{"formula": "trigonal ordered Cs0.5Li0.5S", "sg": "P3m1, trigonal", "xc": "SevenNet-0+D3(BJ) (machine-learned potential)", "volume [Å3/atom]": 29.2}
{"formula": "orthorhombic TiMoSi4", "sg": "F222, orthorhombic", "xc": "LDA", "volume [Å3/atom]": 13.3}
{"formula": "hexagonal WMoP2Br2", "sg": "P-6m2, hexagonal", "case": "at 0.5 GPa", "xc": "vdW-DF-cx", "volume [Å3/atom]": 18.2}
{"formula": "rhombohedral aluminium sulfide (Al2S3)", "sg": "R-3c, rhombohedral", "xc": "PBEsol", "volume [Å3/atom]": 17.1}
{"formula": "rhombohedral PbMg3S4", "sg": "R3m, rhombohedral", "case": "at 2 GPa", "xc": "MACE-MPA-0 (machine-learned potential)", "volume [Å3/atom]": 25.0}
{"formula": "tetragonal Ga3PAs2", "sg": "I-4m2, tetragonal", "xc": "PBE+D3(BJ)", "volume [Å3/atom]": 22.3}
{"formula": "orthorhombic Mo3ReS8", "sg": "Imm2, orthorhombic", "case": "-1.5% uniaxial strain along [100]", "xc": "PBE+D3(BJ)", "volume [Å3/atom]": 17.0}
{"formula": "triclinic AgHZnP2O7", "sg": "P-1, triclinic", "xc": "PBE", "volume [Å3/atom]": 11.8}
{"formula": "AuNiSn2", "sg": "P-3m1", "xc": "vdW-DF", "volume [Å3/atom]": 21.7}
{"formula": "hexagonal TaReTe4", "sg": "P-6m2, hexagonal", "case": "at 4 GPa", "xc": "rev-vdW-DF2", "volume [Å3/atom]": 24.0}
{"formula": "rhombohedral ZrSi3O8", "sg": "R3m, rhombohedral", "xc": "PBEsol", "volume [Å3/atom]": 20.0}
{"formula": "rhombohedral PbRuP2", "sg": "R3m, rhombohedral", "xc": "PBEsol", "volume [Å3/atom]": 22.0}
{"formula": "orthorhombic Nb4Zn3Al6Si3", "sg": "Pmm2, orthorhombic", "case": "+1% biaxial strain in the (010) plane", "xc": "PBEsol", "volume [Å3/atom]": 15.2}
{"formula": "monoclinic magnesium metatitanate (MgTiO3)", "sg": "C2/m, monoclinic", "case": "+1% biaxial strain in the (001) plane", "experiment": "unstrained MgTiO3 (R-3): volume = 10.26 Å³/atom (diffraction)", "xc": "rigid-ion Morse (force field)", "volume [Å3/atom]": 11.5}
{"formula": "orthorhombic HfZrMo2N4", "sg": "Pmm2, orthorhombic", "xc": "SevenNet-0 (machine-learned potential)", "volume [Å3/atom]": 11.1}
{"formula": "TaNbW2C2N2", "sg": "Pmm2", "case": "+1.5% biaxial strain in the (001) plane", "xc": "r2SCAN", "volume [Å3/atom]": 10.9}